Simulation summary

tetragonal Ba122, (1 0 1) slab, d$_{slab}$ = 7.5 Å
functional: PBEsol
remark: doubtful
electron work function: 3.2 eV
experimental value: BaFe2As2 (122-type iron arsenide, I4/mmm): work function = 1.8 eV ((001) face, photoemission spectroscopy)

B19 TiPt (Pmma), (100) surface, 9.3 Å film
functional: PBEsol
electron work function: 4.4 eV

VNiF (R3m), (11-20) surface, 5.2 Å film
functional: LDA
electron work function: 4.6 eV

Ni$_{2}$GaAs (Pmn2$_{1}$), (1 0 0) slab, d$_{slab}$ = 5.2 Å
functional: LDA
electron work function: 4.8 eV

La$_{3}$Ni$_{2}$B$_{2}$N$_{3}$ (I4/mmm), (1 0 0) slab, d$_{slab}$ = 3.7 Å
functional: PBEsol
electron work function: 2.6 eV

beta-tin (I4$_{1}$/amd), (1 0 0) slab, d$_{slab}$ = 11.9 Å
functional: revPBE
electron work function: 3.9 eV
experimental value: work function = 4.4 eV ((100) face)

Ti$_{2}$NbN$_{3}$ (I4/mmm), (0 0 1) slab, d$_{slab}$ = 19.4 Å
functional: PBE
electron work function: 3.2 eV

ordered NiGe$_{0.5}$Si$_{0.5}$ (Pmm2), (1 1 0) slab, d$_{slab}$ = 9.1 Å
functional: vdW-DF-cx
electron work function: 4.6 eV

MoPt, (001)-oriented film, ~10 Å slab cut parallel to the {10-10} planes of the hexagonal parent structure
functional: vdW-DF-cx
electron work function: 4.9 eV

HfNb$_{2}$CN$_{2}$ (Imm2), (0 1 0) slab, d$_{slab}$ = 4.4 Å
functional: PBEsol
electron work function: 3.1 eV

MgCuZnO3 (P3m1), (11-20) surface, 8.0 Å film
functional: PBEsol
electron work function: 4.9 eV

SrSnP, (100)-oriented film, ≈9-Å-thick layer with the outermost Sn substituted by Bi, indices in the ordered crystal's lattice basis
functional: r2SCAN
electron work function: 3.7 eV

Hf2CN (R-3m), (10-10) surface, 3.7 Å film
functional: LDA
electron work function: 3.9 eV

NiAs-type SnCu, (10-10) slab, d$_{slab}$ = 3.6 Å
functional: r2SCAN
electron work function: 4.4 eV

HfCoNiSi$_{2}$ (I-4m2), (1 0 0) slab, d$_{slab}$ = 3.7 Å
functional: PBEsol
electron work function: 4.4 eV

MnFe (P4/mmm), (1 1 0) slab, d$_{slab}$ = 6.9 Å
functional: PBE
remark: doubtful
electron work function: 3.9 eV